AlAs6GaIn4 (No. 8) by MACE-MPA-0 (machine-learned potential) → lowest optical-branch frequency at the BZ center (negative for an imaginary mode) 44.56 cm⁻¹
Cd2Mn2N (No. 65) by PET-OMat-S (machine-learned potential) (remark: doubtful) → heat of formation 0.12 eV/atom
Al8Ni2PtRu (No. 5) by GGA-PBEsol (remark: doubtful: it includes the strain energy of another functional's geometry) → heat of formation -0.50 eV/atom
2H-Se2W, at 1 GPa by PBE+D3(BJ) → low-frequency dielectric constant 13.6; vs expt.: Se2W (P63/mmc) at ambient pressure: static permittivity 9 (along c)
ordered Sn0.5Si0.5O2 (No. 65), -3% biaxial strain in the (001) plane by r2SCANh → computed band gap 4.37 eV
Cs2CdZnO3 (Pc), +1% biaxial strain in the (100) plane by GGA-PBEsol → unit-cell parameter a 6.228 Å, lattice parameter b 6.575 Å, lattice constant c 7.026 Å, mass per unit volume 6.266 g/cm^3, average nearest-neighbor distance ⟨d_NN⟩ 2.265 Å, min. Cs–1NN distance 2.782 Å
ordered Cd0.5Mg0.5S0.5Se0.5 (No. 156), +1.5% biaxial strain in the (0001) plane by GGA-PBE → volume 26.9 Å3/atom
ordered Ba0.5Ca0.5SnO3 (No. 123) by GGA-PBE → CBM effective mass 0.16 m₀
O5TaV (No. 11), +1.2% shear strain between [100] and [010] by PBE+D3(BJ) → min. O–1NN distance 1.583 Å
3C-CSi, -1.5% biaxial strain in the (111) plane by GFN1-xTB (tight binding) → volume 11.0 Å3/atom; vs expt.: unstrained CSi (F-43m): volume 10.35 Å³/atom (diffraction)
MnTe (No. 194) by GGA-PBEsol (remark: not the ground state; doubtful) → net spin moment 1.67 Bohr magnetons per atom
Ge6O (No. 162), at 10 GPa by GGA-PBEsol → unit-cell parameter a 5.183 Å, mass per unit volume 6.984 g/cm^3, average nearest-neighbor distance ⟨d_NN⟩ 2.248 Å, min. Ge–1NN distance 2.248 Å, maximum first-shell Ge–neighbour separation r_max 2.248 Å, (V − V_0)/V_0 -9.687 %
tetragonal As2BaNi2, +2.4% uniaxial strain along [110], other dimensions held by MACE-MPA-0 (machine-learned potential) → strain energy 2.855 meV atom⁻¹, uniaxial stress (+ tensile, − compressive) 1.843 GPa
TaS2, sheet, +3% biaxial strain in its plane by DFT-LDA → work function Φ 5.31 eV
AsBi3SeTe5 (No. 8) by r²SCAN (remark: doubtful) → hole effective mass (harmonic mean over directions) 0.305 m₀
VS (Cmcm) by GGA-PBEsol → mass per unit volume 5.388 g/cm^3, average nearest-neighbor distance ⟨d_NN⟩ 2.354 Å, unit-cell parameter a 3.124 Å, lattice parameter b 5.403 Å, lattice constant c 6.061 Å, ⟨d⟩ from the S site to its 6 NNs 2.355 Å; vs expt.: VS (hexagonal, P63/mmc): density 4.89 g/cm³ (theoretical density)
Cu2ZnGeTe4 (I-42m), at 4 GPa by PBE+D3(BJ) → computed band gap 0.00 eV
Ca2MoO6Ti (No. 225) by GGA-PBE → volume 12.0 Å3/atom
CuO (No. 131) by r²SCAN → volume 10.8 Å3/atom; vs expt.: CuO (C2/c): volume 9.85 Å³/atom (diffraction)
GeO6Si2 (No. 21) by DFT-LDA (remark: doubtful) → hole effective mass (harmonic mean over directions) 3.101 m₀
LiSb (P4/mmm) by PET-OMAD-S (machine-learned potential) → bulk modulus B_0 40 GPa
HgSr (No. 221) by GGA-PBEsol → volume 30.1 Å3/atom; vs expt.: volume 30.93 Å³/atom (diffraction)
Pb3S8Zr, 2D slab, on the lattice of ZrSn3S8 by GGA-PBEsol → computed band gap 0.00 eV
SnPbSiO6 (P2) by GGA-PBE → computed E_g (direct) 1.770 eV
FeMnNiPt (No. 47), +0.8% uniaxial strain along [100] by WC → computed band gap 0.00 eV
ordered Ga1.5Al0.5O3 (No. 8), +0.5% biaxial strain in the (100) plane by GGA-PBE → strain energy 0.334 meV atom⁻¹, avg. in-plane stress (+ = tension) 1.183 GPa
CaO3Ti (No. 99) by HSEsol → computed E_g (direct) 4.453 eV; vs expt.: CaO3Ti (orthorhombic perovskite, Pnma): smallest direct gap 3.5 eV (Gamma-Gamma, approximate)
HfPtS4 (P2/m), +1.6% uniaxial strain along [001] by HSE06@PBE → computed band gap 1.29 eV
sinoite (N2OSi2), -2.4% biaxial strain in the (001) plane by HSE06@PBE → computed E_g (direct) 6.911 eV
AgGeLa3S7 (No. 173) by r²SCAN → unit-cell parameter a 10.49 Å, lattice constant c 5.875 Å, mass per unit volume 4.875 g/cm^3, average nearest-neighbor distance ⟨d_NN⟩ 2.469 Å; vs expt.: a = 10.423 Å (hexagonal), density 4.966 g/cm³ (hexagonal, calculated from X-ray cell)
In2B3N3As2 (Cm), at 5 GPa by GGA-PBE → density of states within about 0.2 eV of the Fermi energy 0.156 states/eV per atom
As2PTlZn3 (No. 187), +1% biaxial strain in the (0001) plane, other dimensions held by GGA-PBEsol → density of states within about 0.2 eV of the Fermi energy 0.496 states/eV per atom, strain energy 1.485 meV atom⁻¹